| crystal | symmetry | system | experiment | theory | remark | result |
|---|---|---|---|---|---|---|
| Ni2BC | Pmma, No. 51 | 1/1 SL | - | MACE-MPA-0 (machine-learned potential) | - | formation energy 0.2 eV/atom |
| Ga2SbAs | P-4m2, No. 115 | 2/2 SL | - | PET-OMAD-S (machine-learned potential) | - | K_0 55 GPa |
| PbMgSe2 | P63mc, No. 186 | - | - | DFT (PBE) | doubtful: it includes the strain energy of another functional's geometry | formation energy -0.8 eV/atom |
| VCrS4 | P2221, No. 17 | 2/2 SL | - | MACE-MPA-0 (machine-learned potential) | - | formation energy -0.5 eV/atom |
| Fe4NiPtB6 | C2/m | 2 + 2 superlattice | - | DFT (PBE) | - | net magnetic moment μ 0.2 μ_B/atom |
| CuRh | P-3m1, No. 164 | 3/3 SL | - | DFT (PBEsol) | - | ρλ along the c-axis 7.929 10⁻¹⁶ Ω m² |
| MoWGe2Si2 | C2/m, No. 12 | 2/2 SL | - | DFT (LDA) | - | mass density 9.572 g/cm3; mean distance to the closest neighbouring atom 2.610 Å; lattice parameter a 7.961 Å; unit-cell edge length b 4.580 Å; unit-cell edge length c 9.158 Å; conventional unit-cell parameter β 90.00 deg |
| orthorhombic PdSi | - | - | - | DFT (PBEsol) | - | N(E) within ~0.4 eV of E_F 0.261 states/eV per atom |
| hcp Ru | P63/mmc, No. 194 | - | Ru (P63/mmc): product of resistivity and mean free path = 5.06 10⁻¹⁶ Ω m² (film, by Fuchs' model, Fuchs-Sondheimer fit of resistivity against thickness) | DFT (PBEsol) | - | N(E) within ~0.4 eV of E_F 0.807 states/eV per atom; Drude plasma energy ħω_p averaged over directions 8.907 eV; ω_p (basal plane) 8.557 eV; intraband plasma frequency ω_p (E ∥ c) 9.567 eV; directionally averaged resistivity–mean free path product 4.581 10⁻¹⁶ Ω m²; basal-plane resistivity scaling figure of merit (ρ_0λ) 5.123 10⁻¹⁶ Ω m² |
| NbNBr | - | 2D sheet | - | PBE+D3(BJ) | - | N(E) within ~0.2 eV of E_F 1.320 states/eV per atom |
| Cd4TeSSe2 | Cm, No. 8 | 1/1 SL | - | PET-OMat-S (machine-learned potential) | - | formation energy -0.4 eV/atom |
| HfZrSnSiO8 | Pmm2, No. 25 | 2/2 SL | - | MACE-MPA-0 (machine-learned potential) | - | K_0 195 GPa |
| In3As2Sb | P3m1, No. 156 | - | - | PBE0 | - | computed energy gap 0.7 eV |
| 3C-Ag | - | - | volume = 17.05 Å³/atom (293 K, diffraction) | EAM (force field) | - | V/N 17 A^3/atom |
| Fe2Sb2PS | Pm, No. 6 | - | - | PET-OMat-S (machine-learned potential) | - | K_0 108 GPa |
| Al2VSbO8 | P3m1 | 2 + 2 superlattice | - | AM05 | doubtful: it includes the strain energy of another functional's geometry | formation energy -2.2 eV/atom |
| ZrTiSiGe | Pm, No. 6 | 1/1 SL | - | PET-OMat-S (machine-learned potential) | - | V/N 17 A^3/atom |
| ScBiSe2Te | - | 2D sheet, 180°-twisted bilayer with Te directly above non-interfacial Se | - | PBE+D3(BJ) | - | adhesion energy between the two layers 0.376 J m-2 |
| TaS2 | - | 2D sheet | - | DFT (LDA) | - | work function Φ 6.2 eV |
| InTe | - | 2D sheet, bilayer, parallel stacking, Te over In | - | PBE+D3(BJ) | - | computed energy gap 1.0 eV |
| SnS2 | - | sheet, two layers, parallel, S over Sn | - | PBE+D3(BJ) | - | lattice parameter a 3.664 Å; mean distance to the closest neighbouring atom 2.582 Å; vertical height h between the lowest and highest atoms 8.909 Å; interlayer separation d (center to center) 5.945 Å |
| AsSI | Pnma | - | - | PBE+D3(BJ) | - | V/N 26 A^3/atom |
| LaCeBr6 | P-6, No. 174 | - | - | MACE-MPA-0 (machine-learned potential) | - | Hill-averaged shear modulus G_H 14.04 GPa; polycrystalline Young's modulus (Hill) 35.14 GPa; stiffness matrix element C11 33.31 GPa; stiffness matrix element C12 9.48 GPa; stiffness matrix element C13 24.05 GPa; stiffness matrix element C33 52.85 GPa |
| MnFeC2O6 | R32, No. 155 | 2/2 SL | - | DFT (r2SCAN) | not the ground state | highest spin magnetic moment among all atomic sites 4.571 μ_B |